ZnRuAs (space group P-62m); MACE-MPA-0 (machine-learned potential); lowest q = 0 optical phonon frequency ν_opt (minus sign if imaginary): 41.31 cm-1
perovskite potassium trifluorozincate (space group Pm-3m), under biaxial strain of +1.5% in the (001) plane; PET-OMAD-S (machine-learned potential); average volume per atom: 13.6 Å³/atom [experiment: unstrained KZnF3 (Pm-3m): volume = 13.29 Å³/atom (diffraction)]
Zn2STe (space group P3m1), under biaxial strain of +1.2% in the (11-20) plane; HSE06; out-of-plane strain normal to (11-20): -0.864 %
LaRuRhAs2 (space group I-4m2); r2SCAN; ρ × λ parallel to the c axis: 17.28 10⁻¹⁶ Ω m²
Fe2Co (space group Cmmm); PBEsol; formation energy per atom: -0.03 eV per atom
Bi2O2Se (space group I4/mmm); PBEsol (remark: doubtful); κ_lat ⊥ c at room temperature: 3.447 W/(m K) [experiment: thermal conductivity = 1.74 W/(m K) (single crystal, in the basal plane, 300 K, frequency-domain thermoreflectance)]
Ge2SSe3 (space group Pmn2_1); r2SCAN+D3(BJ); formation energy per atom: -0.21 eV per atom
Hf4Nb4ZnIn (space group Cmmm); PBEsol; average nearest-neighbor distance around Zn (CN = 14): 3.148 Å